Q: What does PBE+D3(BJ) give for Mo3 S8 W1 (space group No. 187) (-1% equibiaxial strain in (0001))?
A: The effective mass of electrons is 0.54 m₀.

Q: What does DFT (PBEsol) give for Hf1 Nb1 O4 (space group No. 31) (keeping the HfTiO4 lattice)?
A: The electronic density of states near the Fermi level (within about 0.4 eV) is 0.404 states/eV per atom.

Task: estimate the DFT-LDA result for 4H-Ge.
Answer: C44 39.20 GPa

Q: What does MACE-MPA-0 (machine-learned potential) give for Ge2 Pd3 Pt1 Si2 (space group No. 38)?
A: The incompressibility is 135 GPa.

Task: estimate the DFT-LDA result for Hf2 Nb1 O8 Ti1 (space group No. 35) (+3% [001]/[100] shear strain).
Answer: average nearest-neighbor distance ⟨d_NN⟩ 1.993 angstrom, minimum distance from Nb to its nearest neighbors 1.970 angstrom and maximum distance from Nb to its first-shell neighbors 2.026 angstrom

Task: estimate the DFT (r2SCAN) result for Bi4 Ca1 Mg1 Mn2 (space group No. 25).
Answer: average volume per atom 27.4 A^3/atom

Q: What does r2SCAN+rVV10 give for Fe1 Mn5 Si2 (space group No. 38)?
A: The electronic density of states near the Fermi level (within about 0.2 eV) is 0.660 states/eV per atom, the degree of spin polarisation around E_F is -35.01 % and the maximum spin magnetic moment on a single atom is 3.138 Bohr magnetons.

Q: What does DFT (r2SCAN) give for Bi1 Mg3 (space group No. 221) (keeping the Mg3Sb lattice)?
A: The incompressibility is 56 GPa.

Q: What does DFT (PBE) give for hexagonal InN (-2.25% equibiaxial strain in (0001))?
A: The lowest optical phonon frequency at Γ (imaginary shown as negative) is 79.90 cm^-1.

Q: What does EAM (force field) give for hcp Cu (space group No. 194) (+1% uniaxial deformation along [11-20])?
A: The strain energy is 0.429 meV/atom and the longitudinal stress in uniaxial tension (+) or compression (−) is 1.135 GPa.

Q: What does DFT (r2SCAN) give for Lu2 O7 Si2 (space group No. 227) (-1% uniaxial deformation along [110])?
A: The strain energy is 1.358 meV/atom and the longitudinal stress in uniaxial tension (+) or compression (−) is -3.690 GPa.

In experiments on unstrained GaS (P63/mmc), the volume is 21.57 Å³/atom (diffraction).
Q: What does DFT-LDA give for GaS (space group R-3m) (-1.2% biaxial strain in the (0001) plane)?
A: The average volume per atom is 20.3 A^3/atom.